Calculated properties

crystal & space group & system & experiment & method & volume [Å³/atom] \\
\hline
orthorhombic ScPdGe (scandium palladium germanide) & Pnma, No. 62 & - & - & r²SCAN & 17.2 \\
rhombohedral Ca5Ga6As2 (calcium gallium arsenide) & R-3m, No. 166 & - & - & r²SCAN & 22.6 \\
scheelite-type ReRbO4 & - & - & - & r²SCAN & 18.8 \\
tetragonal CsTi2Bi2H (cesium titanium bismuth hydride) & P4/mmm, No. 123 & - & - & r²SCAN+rVV10 & 25.6 \\
cubic Ca3GeN & Pm-3m, No. 221 & - & volume 21.53 Å³/atom (diffraction) & PBEsol & 21.5 \\
monoclinic Sm2SiO4Te & - & - & volume 16.62 Å³/atom (diffraction) & r²SCAN & 16.8 \\
B2 ZrPd & Pm-3m & no spin & - & r²SCAN & 18.6 \\
rhombohedral Sn4Sb2Se & R-3m, No. 166 & - & - & vdW-DF-cx & 28.4 \\
hexagonal Na-Ba-Ag compound NaBaAg & P-6m2, No. 187 & - & - & r²SCAN & 35.5 \\
tetragonal Hg2SiTe4 & I-4, No. 82 & - & - & HSE06 & 32.9 \\
half-Heusler BiPdZr & - & - & - & r²SCAN & 23.0 \\
rhombohedral Li-Ga compound Li2Ga3 & R-3m, No. 166 & - & - & r²SCAN & 16.0 \\